{"compound": "MgSb2F12", "space_group": "P-1", "method": "r²SCAN+rVV10", "cell volume per atom [Å^3/atom]": 12.7}
{"compound": "BaMn2V2O8", "space_group": "No. 142", "system": "at 600 K", "method": "r²SCAN+U", "κ_lat (a axis) [W/(m K)]": 1.1, "phonon thermal conductivity along b [W/(m K)]": 1.1, "lattice thermal conductivity κl in the c direction [W/(m K)]": 1.6}
{"compound": "Zr11VO24", "space_group": "Pmm2", "method": "r²SCAN+U", "remark": "without LO-TO splitting", "highest-frequency Γ mode without LO–TO splitting [cm⁻¹]": 759}
{"compound": "LiHC2O2", "space_group": "No. 2", "method": "r2SCAN", "average on-site harmonic force constant for lithium [N/m]": 69, "average on-site harmonic force constant for hydrogen [N/m]": 226, "average on-site harmonic force constant for carbon [N/m]": 840, "average on-site harmonic force constant for oxygen [N/m]": 415}
{"compound": "NaNdO2", "space_group": "No. 141", "method": "r2SCAN", "average phonon frequency of the Na atoms [cm⁻¹]": 188, "average phonon frequency of the Nd atoms [cm⁻¹]": 145, "average phonon frequency of the O atoms [cm⁻¹]": 347}
{"compound": "strontium dioxide", "space_group": "No. 62", "system": "hole transport", "method": "HSE06 + SOC", "600 K Seebeck coefficient when doped to 1e+18 carriers per cubic centimeter [uV/K]": 793, "600 K Seebeck coefficient when doped to 1e+19 carriers per cubic centimeter [uV/K]": 595, "600 K Seebeck coefficient when doped to 1e+20 carriers per cubic centimeter [uV/K]": 399, "600 K Seebeck coefficient when doped to 1e+21 carriers per cubic centimeter [uV/K]": 219}
{"compound": "hexagonal chromium disilicide", "experiment": "bulk modulus 172 GPa (single crystal)", "method": "r2SCAN", "rate of change of the top mode's frequency with pressure [cm-1/GPa]": 3.4, "−d ln ω_max/d ln V": 1.50, "minimum mode Grüneisen parameter for frequencies at or above 50 cm-1": 0.55, "B0 [GPa]": 216}
{"compound": "LaBO3", "space_group": "Pnma", "method": "r2SCAN", "heat capacity per unit mass at constant volume and 298 K [J/g·K]": 0.422}
{"compound": "CaCrO(PO4)", "space_group": "No. 15", "system": "at 600 K", "method": "r²SCAN+U", "cubic anharmonicity of the forces at classical thermal amplitudes as a percentage of the harmonic term": 19, "four-phonon scattering as a percentage of all scattering of heat-carrying phonons": 26, "percent of lattice heat conduction due to interband phonon tunneling": 33}
{"compound": "TlCl2", "space_group": "I41/a", "system": "holes", "method": "HSE06 + SOC", "remark": "The holes are so heavy that they may hop rather than move in bands, which the calculation assumes", "max. power factor/τ (T = 300 K) [×10¹⁰ W/(m K² s)]": 8.5, "max. power factor/τ (T = 600 K) [×10¹⁰ W/(m K² s)]": 12, "max. power factor/τ (T = 900 K) [×10¹⁰ W/(m K² s)]": 15}
{"compound": "ZnFeF4", "space_group": "Cmmm", "system": "at 300 K", "method": "r²SCAN+U", "κ_lat (a axis) [W/(m K)]": 6.2, "phonon thermal conductivity along b [W/(m K)]": 6.1, "lattice thermal conductivity κl in the c direction [W/(m K)]": 8.7}
{"compound": "ZnBeTe2", "space_group": "No. 160", "method": "r²SCAN and r²SCAN+rVV10", "largest linear electro-optic coefficient [pm/V]": 1.92, "maximum electro-optic figure of merit n³r [pm/V]": 38.9, "maximum electro-optic figure of merit n³r/ε (ε along the field) [pm/V]": 4.19}